Simulation summary

compound  space group  system  functional  remark  result  observed
SiSb4Te7  No. 164  Ge_Sb (site 1 of 2), 1 out of 12  r2SCAN+rVV10  -  cell parameter a 4.217 angstrom; lattice parameter c 23.84 angstrom; average distance from the impurity site to the 6 nearest atoms 3.033 angstrom; lattice volume change on a per-atom basis -1.540 %  -
VCrMnGe  F-43m  neutral Cr-on-V antisite, 32-atom cell  r²SCAN  doubtful  average nearest-neighbor outward relaxation at the defect site 0.008 angstrom; displacement d_max of the most displaced host atom 0.018 angstrom  -
CaIn2O4  No. 63  -  r²SCAN  -  cell parameter a 3.202 angstrom; length of lattice vector b 10.57 angstrom; lattice parameter c 10.46 angstrom  -
In3Ga3Al2P8  No. 6  In_Al⁰ (site 2 of 2), supercell of 32 atoms  HSE  -  calculated width of the largest electronic gap close to EF 1.861 eV; calculated gap between the highest occupied and lowest unoccupied levels 1.861 eV  -
Ba8CuPt15  No. 166  -  GAM  -  DOS within ~0.4 eV of EF 0.440 states/eV per atom  -
ordered Sc0.5Al0.5N  No. 26  Al_i⁰, 32-atom supercell, referenced to the pure elements  r²SCAN  doubtful: it includes the strain energy of another functional's geometry  energy of formation 4.9 eV  -
CaAg2Ga(11-20)  No. 166  slab thickness = 11.3 Å  r²SCAN  -  surface energy 1.0 J m⁻²  -
Ti8Si2C3N3  No. 164  -  MACE-MPA-0 (machine-learned potential)  -  elastic stiffness constant C44 163.6 GPa; Poisson's ratio (Voigt–Reuss–Hill average) 0.217  -
Cs2PdTeSe  Pmc21  -  GGA-PBEsol  -  average volume per atom 34 Å³ per atom  -
GeS2  No. 43  C_S (site 1 of 3), 1 out of 24  GGA-PBEsol  -  total spin moment ms of the cell 2 Bohr magnetons; highest spin moment of any atom 1.021 Bohr magnetons  -
Cd4MnSe4Te  I-4  P substituting for Te, 1 in 4  r²SCAN  -  cell parameter a 9.698 angstrom; lattice parameter c 6.102 angstrom; average distance from the impurity site to the 4 nearest atoms 2.497 angstrom; lattice volume change on a per-atom basis -1.791 %  -
La2Ir4GaAs3  No. 115  -  r²SCAN  -  DOS within ~0.4 eV of EF 0.530 states/eV per atom  -
Mn8Si  No. 139  Si_Mn⁰ (next to 11 Mn and 1 Si), 27-atom host supercell, Mn-rich regime  GGA-PBEsol  doubtful  energy of formation 0.3 eV  -
Mn3N2  No. 123  -  r²SCAN  -  DOS within ~0.4 eV of EF 0.304 states/eV per atom; highest spin moment of any atom 3.543 Bohr magnetons  Mn3N2 (I4/mmm): ordered moment 3.4 μB (for Mn, 11 K, neutron powder diffraction)
ScSeS  No. 2  -  GW (G₀W₀@r2SCAN)  -  calculated width of the largest electronic gap close to EF 2.142 eV; calculated gap between the highest occupied and lowest unoccupied levels 2.142 eV  -
SiO2  No. 122  Mg_Si, 1 out of 16  LDA  -  total spin moment ms of the cell 2 Bohr magnetons; highest spin moment of any atom 0.331 Bohr magnetons  -
NaCd2InS4  No. 121  Na_In⁰, supercell of 32 atoms  LDA  doubtful: the moment doesn't fit the electron count, so bands are partly filled on this k-mesh  total spin moment ms of the cell 1.759 Bohr magnetons; highest spin moment of any atom 0.168 Bohr magnetons  -
ordered GeS0.5Te0.5  No. 26  -  rSCAN  -  calculated Eg^dir 0.912 eV  -
Ni6InSb  No. 123  -  OFR2  doubtful: the average over energy may be far from the value at the Fermi level itself, and can even change the other way  DOS within ~0.4 eV of EF 0.849 states/eV per atom  -
ScGa3Al2P6  No. 21  -  PET-OMAD-S (machine-learned potential)  -  ΔHf -0.5 eV/atom  -
Ag4CuIn  No. 8  V_In⁰ (13-fold site), supercell of 36 atoms  GGA-PBEsol  -  DOS within ~0.4 eV of EF 0.289 states/eV per atom  -
Ti4CrAlN2  No. 187  V_Al⁰, 32-atom supercell, referenced to the pure elements  LDA  doubtful: it includes the strain energy of another functional's geometry  energy of formation 3.7 eV  -
ordered Mg0.75Cd0.25Te  No. 115  Se_Te (next to 2 Cd and 2 Mg), 1 out of 16  AM05  doubtful: it includes the strain energy of another functional's geometry  energy of substitution -0.5 eV  -
Cd3Zn2S4Te  No. 44  V_Cd⁰ (site 1 of 3), 30-atom supercell, referenced to the pure elements  r²SCAN  -  energy of formation 2.3 eV  -
Fe2Pt2PdMn2Ni  C2/m  -  r²SCAN  doubtful: it relaxed to a cell whose proportions differ from the given one's by over 8%  average volume per atom 14 Å³ per atom  -
BaNi4O8  R-3m  Mn substituting for Ni (site 1 of 2), 1 in 8  GGA-PBEsol  -  total spin moment ms of the cell 6.426 Bohr magnetons; highest spin moment of any atom 2.416 Bohr magnetons  -
La2Fe2O3S2  I4/mmm  (100) surface, 3.9 Å film  HSE  -  calculated bandgap 2.1 eV  -
MgPt2Al  No. 139  -  LDA  -  DOS within ~0.4 eV of EF 0.299 states/eV per atom  -
Pt2CuAl2  No. 127  Au_Pt, 1 out of 12  GGA-PBEsol  -  DOS within ~0.4 eV of EF 0.260 states/eV per atom  -
Ti2Sn  No. 63  In_Sn, 1 out of 12  GGA-PBEsol  -  DOS within ~0.4 eV of EF 1.097 states/eV per atom  -
orthorhombic perovskite YScO3  -  La_Sc, dopant: La, 25%  HSE  -  cell parameter a 5.758 angstrom; length of lattice vector b 8.376 angstrom; lattice parameter c 5.467 angstrom; average distance from the impurity site to the 6 nearest atoms 2.361 angstrom; lattice volume change on a per-atom basis 8.025 %  -
Cd5ZnS2Te4  No. 6  Zn_i⁰, 24-atom supercell, referenced to the pure elements  r²SCAN  -  energy of formation 2.2 eV  -